Sr2SnSe5 in P21212 by revPBE+D3 => E_form -1.24 eV/atom
Ni2NbAl in Fm-3m by PBE0 => lattice constant a 5.937 angstrom [experiment: a = 5.97 Å]
ThOS in P4/nmm, on the r2SCAN structure by HSE06 with spin-orbit coupling => computed energy gap 1.91 eV [experiment: optical gap 2.22 eV (at an unstated temperature, by optical absorption, on a single crystal)]
barium zinc tungstate in Fm-3m by optB88-vdW => computed Eg (direct) 3.11 eV
GaCl3 in C2/m by SCAN => volume 30.0 Å^3/atom [experiment: volume 29.31 Å³/atom (diffraction)]
C14 HfMn2 by B3LYP => lattice constant a 5.329 angstrom, unit-cell parameter c 8.577 angstrom [experiment: a = 4.995, c = 8.213 Å (MgZn2 type, X-ray powder diffraction)]
half-Heusler niobium iron antimonide by PBE+U => computed energy gap 0.64 eV [experiment: band gap 0.51 eV (at an unstated temperature, from high-temperature transport measurements)]
AlB2-type yttrium disilicide by MS2 => E_form -0.43 eV/atom